Experimentally, Ag2GeS3 (Cmc21) has a smallest direct gap of 2.13 eV (powder, UV-vis diffuse reflectance). At the HSE level, Ag2GeS3 [Cc] shows a calculated E_g (direct) of 1.409 eV.